Computed values

compound & symmetry & theory & volume per atom [A^3/atom] & experimental value \\
\hline
low kalsilite (AlKSiO$_4$) & - & DFT-HSE06 & 14.6 & volume = 14.35 Å³/atom (diffraction) \\
Rb6OSe2 & P-3 & HSE06+D3 & 30.8 & - \\
cubic MgRbBO$_3$ & No. 198 & DFT-HSE06 & 14.0 & - \\
hexagonal NiHfSiH & No. 187 & DFT-PBEsol & 11.4 & - \\